| crystal | symmetry | system | theory | remark | result | measured |
|---|---|---|---|---|---|---|
| Mg3Cd8BeTe12 | P1 | - | HSEsol | - | computed energy band gap 2.07 eV | - |
| YScN₂ | R3̄m, rhombohedral | substitutional Ti on the Sc site | a hydrogen-like model (on r²SCAN's band mass) | a hydrogen-like estimate | E_C − E_D (HSE06) 0.00 eV; deepest defect energy level above the VBM or below the CBM, whichever is closer (DFT-HSE06) 0.00 eV | - |
| MnIn₁₅Te₈S₁₆ | Cm, monoclinic | - | HSEsol | - | ΔH_f -0.57 eV per atom | - |
| Sr₈Bi₅I | I4̄, tetragonal | - | r²SCAN | - | mass density 5.86 g/cc; signed distance to the hull of all other phases (positive above) -21 meV per atom; atomization energy per atom 3.17 eV per atom | - |
| InAl₂P₃ | Cc, monoclinic | - | HSE06 | - | valence-band N_v*K* at the HSE06 level 2.0; m_h* in the lightest direction (HSE06) 0.44 m_0; HSE06-calculated hole mass m_h along the highest-mass direction 1.08 m_0; minimum vertical separation between the two highest valence bands near the VBM (HSE06) 0.02 eV; assured hole Fermi surface complexity factor (HSE06) 2.0; assured valence-band density of states effective mass at the HSE06 level 1.06 m_0 | - |
| RuW7Si16O48 | C2 | - | HSE06 | - | total magnetic moment per atom 0.00 μB/atom | - |
| CuPd₅Se₈(310) surface | F4̄3m, cubic | - | r²SCAN | - | work function Φ 5.30 eV | - |
| TmCuAgIn | F4̄3m, cubic | - | r²SCAN | - | ΔH_f -0.37 eV per atom | - |
| KSnAs | P6₃mc, hexagonal | - | r²SCAN | - | V/N 31.6 Å³ per atom | volume 31.13 Å³/atom (diffraction) |
| cubic antiperovskite Mg₃AsN | - | neutral N vacancy, nitrogen chemical potential at its upper limit | r²SCAN+rVV10 | - | E_form 4.48 eV | - |
| Ag₂ZnGeTe₂S₂ | C2, monoclinic | - | HSE06 | - | computed energy band gap 0.98 eV | - |
| LiCaAs | Pnma, orthorhombic | - | HSE06 | - | total magnetic moment per atom 0.00 μB/atom | - |